DFT results

| Crystal | Symmetry | Case | Functional | Result | observed |
|---|---|---|---|---|---|
| beta-SnF2 | P212121 | - | HSE06 | calculated direct band gap 4.91 eV | - |
| CaCeBi2O6 | P-1 | - | r2SCAN | average volume per atom 17.0 A^3/atom | - |
| KAuGe (10-12) | P6_3/mmc | - | PBE | γ_surf 0.31 J m-2 | - |
| Lu2Os | I4/mmm | - | PBE | D_calc 12.76 g/cm³; energy relative to competing phases 26 meV/atom; cohesive energy per atom 5.86 eV/atom; density of states at the Fermi energy 0.41 per eV per atom | - |
| body-centered tetragonal zinc monoxide | - | - | HSE06 | average volume per atom 12.5 A^3/atom | ZnO (P63mc): volume = 11.90 Å³/atom (298 K, diffraction) |
| TiCuGe2 | P4/nmm | - | PBEsol | D_calc 7.32 g/cm³; density of states at the Fermi energy 0.52 per eV per atom | - |
| Si: the Si(001) surface with 1 C and 2 H added, and 2 Si removed, structure 63a100 | - | - | PBEsol | relative energy (starting structure = 0) -1.09 eV | - |
| CoAl3O6 | R-3 | - | r2SCAN | D_calc 4.60 g/cm³; energy relative to competing phases 25 meV/atom; cohesive energy per atom 6.04 eV/atom | - |
| CuPt6S14 (100) | P-1 | - | r2SCAN | ionisation energy 6.08 eV | - |
| Ce-doped {Ca8Lu3Y1}[Mg4Al2Sc2](Si12)O48 | - | - | PBEsol | unit-cell parameter of the host 11.990 angstrom | - |
| AgPb2Se6 | I4/mcm | (001) surface, another cut | r²SCAN+rVV10 | γ_surf 0.49 J m-2 | - |
| TmPt2Sn (10-12) | P6_3/mmc | - | RPBE | CH3 adsorption energy using the revised PBE functional of Hammer, Hansen and Nørskov 0.76 eV; RPBE adsorption energy of C 3.10 eV; E_ads(C) − E_ads(CH3) (RPBE) 2.34 eV | - |